At the optB88-vdW level, LaAg3Al2 (space group Cmmm) shows a DOS within ~0.2 eV of E_F of 0.457 states/eV per atom.
According to rev-vdW-DF2, tetragonal AuAs (space group #129) (remark: doubtful) has a DOS within ~0.2 eV of E_F of 0.285 states/eV per atom and an average electron speed at the Fermi level of 6.882 10⁵ m/s.
According to OFR2, Ba2Ag3In (space group Cm) has a DOS within ~0.2 eV of E_F of 0.627 states/eV per atom.
According to WC+SOC, tetragonal Mg2PtPd (space group #123) has a DOS within ~0.2 eV of E_F of 0.228 states/eV per atom and an average electron speed at the Fermi level of 10.32 10⁵ m/s.
At the rev-vdW-DF2 level, tetragonal La2Rh4NiPdB2 (space group #139) shows a DOS within ~0.2 eV of E_F of 0.166 states/eV per atom.
According to N12, IrNi (space group P4/mmm) (on the lattice of IrRh) has a DOS within ~0.2 eV of E_F of 1.575 states/eV per atom, an average electron speed at the Fermi level of 3.038 10⁵ m/s, a max. atomic spin moment m_s of 0.000 μ_B, an orientationally averaged unscreened plasma frequency of 6.398 eV, an in-plane Drude plasma frequency of 6.778 eV and a ħω_p,c of 5.560 eV.
At the AM05 level, hcp Al (space group #194) shows a DOS within ~0.2 eV of E_F of 0.407 states/eV per atom, an average electron speed at the Fermi level of 14.90 10⁵ m/s, an orientationally averaged unscreened plasma frequency of 12.72 eV, an in-plane Drude plasma frequency of 12.46 eV, a ħω_p,c of 13.24 eV and a (ρλ)_avg over directions of 4.758 10⁻¹⁶ Ω m². When Al (Fm-3m) is measured, the plasma energy is 14.98 eV, the plasma energy is 12.5 eV (Drude fit to optical data), the plasma energy is 14.9 eV and the product of resistivity and mean free path is 7.6 10⁻¹⁶ Ω m² (single crystal, by Fuchs' model, residual resistivity against thickness).
At the PBEsol level, rhombohedral Cu5Sn (space group #155) shows a DOS within ~0.2 eV of E_F of 0.285 states/eV per atom.